Pb3ZnSTe3 [R3m] / r²SCAN / wavenumber of the lowest-lying optical phonon at the Brillouin zone centre (negative if imaginary) -35.19 cm^-1
Mg₂La₂Pd [I4/mmm, #139], +1.5% biaxial strain in the (001) plane / r²SCAN / lattice parameter along the a axis 3.709 Å / unit-cell edge length c 20.23 Å / density ρ 5.168 g/cm³ / avg. NN distance r_NN 3.130 Å / minimum first-shell coordination distance d_min of Pd 3.144 Å / longest Pd bond length in the first coordination shell 3.144 Å
LiCo2Ge [I4/mmm] / GGA-PBEsol / V/N 11 Å^3/atom; vs observed: LiCo2Ge (Fm-3m): volume = 11.41 Å³/atom (diffraction)
MnGa2Al6 [P-62m] / PET-OMat-S (machine-learned potential) / wavenumber of the lowest-lying optical phonon at the Brillouin zone centre (negative if imaginary) 70.40 cm^-1
Mg₂CdZnSe₄ [P4̄m2, #115], +1% biaxial strain in the (110) plane / r²SCAN / relative change in the (110) interplanar spacing -1.372 %
3R-LaCuO₂ / GGA-PBEsol / V/N 18 Å^3/atom; vs observed: volume = 18.10 Å³/atom (diffraction)
Hf3NbPd2 [P4mm] / r²SCAN / c-axis resistivity–mean free path product 21.89 10⁻¹⁶ Ω m²
Mg₂Cd₂S₃Se [Cm, #8] / r²SCAN / density ρ 3.744 g/cm³ / avg. NN distance r_NN 2.489 Å / lattice parameter along the a axis 15.18 Å / b lattice parameter 4.147 Å / unit-cell edge length c 7.147 Å / β (conventional cell) 117.8 degrees